When Ru2Ni2Cu3Al7 (P4mm) is calculated with PET-OMat-S (machine-learned potential), the incompressibility is 148 GPa.

We ran DFT (LDA) on Ga4Te2SeS (P3m1) and found that its incompressibility is 31 GPa.

We ran PET-OMAD-S (machine-learned potential) on In2TeS (R-3m) and found that its incompressibility is 52 GPa.

We ran MACE-MPA-0 (machine-learned potential) on K2SnO2 (Immm) and found that its incompressibility is 28 GPa.

We ran PET-OMAD-S (machine-learned potential) on Na3LiI4 (P-43m) and found that its incompressibility is 11 GPa.

We ran PET-OMAD-S (machine-learned potential) on NaCl-type AlSb and found that its incompressibility is 59 GPa. In the lab, AlSb (F-43m) shows a bulk modulus of 58.2 GPa.

We ran PET-OMAD-S+D3(BJ) (machine-learned potential) on Y2Sc3AlN6 (C2/m) and found that its incompressibility is 197 GPa.

We ran SevenNet-0 (machine-learned potential) on HfTaO4 (P21/c) and found that its incompressibility is 201 GPa.

We ran PET-OMat-S (machine-learned potential) on Mg6S3SeTe2 (P3m1) and found that its incompressibility is 44 GPa.

When ZrSnS4 (Pc) is calculated with SevenNet-l3i5 (machine-learned potential), the incompressibility is 52 GPa.

When TlInSSe (R3m) is calculated with DFT-PBEsol, the incompressibility is 50 GPa.

We ran PET-OMAD-S (machine-learned potential) on Ti4B3C (Pm) and found that its incompressibility is 205 GPa.

We ran DFT-PBEsol on SrCaAsCl (Pmmm) and found that its incompressibility is 39 GPa.

When Heusler ZrCo2Sn is calculated with DFT-PBEsol, the incompressibility is 173 GPa.

When YInO3 (R32) is calculated with DFT-r2SCAN, the incompressibility is 161 GPa.

We ran PET-MAD-S 1.6 (machine-learned potential) on K2AgAs (P63/mmc) and found that its incompressibility is 17 GPa.

When Mo3Ni (Pm-3m) is calculated with PET-OMat-S (machine-learned potential), the incompressibility is 219 GPa.

We ran PET-OMAD-S (machine-learned potential) on Ta3Zr2C3Si2 (R3m) and found that its incompressibility is 183 GPa.

We ran MACE-MPA-0 (machine-learned potential) on Nb4WC2N3 (P-6m2) and found that its incompressibility is 392 GPa.

We ran DFT-PBE on Ta (Im-3m) and found that its incompressibility is 195 GPa. Experimentally, it has a bulk modulus of 200 GPa (298 K, isothermal).

We ran SevenNet-0 (machine-learned potential) on rutile NbO2 and found that its incompressibility is 221 GPa. In experiments on NbO2 (tetragonal, I41/a), the bulk modulus is 235.8 GPa (298 K, adiabatic, Hill average from single-crystal constants, ultrasonic pulse).

When Mg4CdZnO6 (P2/m) is calculated with DFT-PBEsol, the incompressibility is 159 GPa.

When rock-salt YSe (Fm-3m) is calculated with DFT (LDA), the incompressibility is 96 GPa. In the lab, YSe (Fm-3m) shows a bulk modulus of 82 GPa.

We ran PET-MAD-S 1.6 (machine-learned potential) on CdVBiO6 (P-1) and found that its incompressibility is 87 GPa.

We ran PET-OMAD-S (machine-learned potential) on CsNaClI (R3m) and found that its incompressibility is 14 GPa.

When cubic perovskite YAlO3 is calculated with DFT-PBE, the incompressibility is 201 GPa. As measured, YAlO3 (Pnma) has a bulk modulus of 204 GPa (room-temperature measured value quoted from Poirier).

When InGa5P6 (Cm) is calculated with GFN1-xTB (tight binding), the incompressibility is 71 GPa.

We ran MACE-MPA-0 (machine-learned potential) on SnGe2N4 (Pm) and found that its incompressibility is 115 GPa.

We ran PET-OMat-S (machine-learned potential) on TaNbWC3 (P-62c) and found that its incompressibility is 286 GPa.

When cubic PbZrO3 (Pm-3m) is calculated with DFT-PBEsol, the incompressibility is 170 GPa. Experiment gives PbZrO3 (orthorhombic perovskite, Pbam) a bulk modulus of 154 GPa.

When Sr2HfTaO6 (P4/mmm) is calculated with MACE-MPA-0 (machine-learned potential), the incompressibility is 164 GPa.

When SnC (P63mc) is calculated with DFT-PBE, the incompressibility is 123 GPa.